{"formula": "ordered In0.5Al0.5O", "sg": "R32", "xc": "r2SCAN meta-GGA", "magnetic moment [μB per atom]": 0.00}
{"formula": "Ca2ScNbO6", "sg": "C2/m", "xc": "r2SCAN meta-GGA", "electronic permittivity": 4.52, "lowest optical vibration at Γ [cm⁻¹]": 61, "highest vibration at Γ, with the longitudinal shift [cm⁻¹]": 812, "mean frequency of the polar vibrations [cm⁻¹]": 80}
{"formula": "HgLi2Br4", "sg": "Pmn21", "xc": "DFT (PBEsol)", "density [g/cm³]": 4.45}
{"formula": "MgNH", "sg": "P4/nmm", "xc": "vdW-DF-cx", "volume [Å³ per atom]": 10.8, "expt.": "MgNH (P6/m): volume = 11.87 Å³/atom (300 K, diffraction)"}
{"formula": "PbB2O4", "sg": "Pbcn", "xc": "r2SCAN meta-GGA", "magnetic moment [μB per atom]": 0.00}
{"formula": "BaNi2Ge", "sg": "Pmmn", "xc": "r2SCAN meta-GGA", "density [g/cm³]": 6.64, "energy above competing phases [meV/atom]": 19, "cohesive energy [eV/atom]": 4.20, "states at Fermi level [per eV per atom]": 0.48}
{"formula": "BCl3", "sg": "P63/m", "xc": "DFT-LDA", "depth of absorption at 30.4 nm by TDDFT [nm]": 299.3, "depth of absorption at 58.4 nm by TDDFT [nm]": 11.5, "reflectance at 30.4 nm by TDDFT [%]": 0.25, "reflectance at 58.4 nm by TDDFT [%]": 7.4, "depth of absorption at 30.4 nm over that at 58.4 nm": 26.1}
{"formula": "Pt2BaO4", "sg": "Pnma", "case": "temperature: 300", "xc": "DFT (PBEsol)", "lattice thermal conductivity in its best direction at 300 K by the Boltzmann equation in PBEsol [W/(m K)]": 18.90, "mean lattice thermal conductivity with one isotope of each element at 300 K by the Boltzmann equation in PBEsol [W/(m K)]": 10.02, "share of the heat-carrying phonons' scattering that is by four-phonon collisions at 300 K by the Boltzmann equation in PBEsol [%]": 4, "free path beyond which half of the heat is carried at 300 K by the Boltzmann equation in PBEsol [nm]": 24.9}